Computed values

Crystal  Symmetry  Case  observed  Method  Remark  Result
TiSiC2  #156  at 9 GPa  -  DFT (LDA)  doubtful  hole mass (harmonic mean over directions) 1.432 m_e
perovskite magnesium metagermanate  -  +1.5% uniaxial strain along [001]  unstrained MgGeO3 (C2/c): volume = 10.88 Å³/atom (293 K, diffraction)  PBE+D3  -  volume 10 Å³ per atom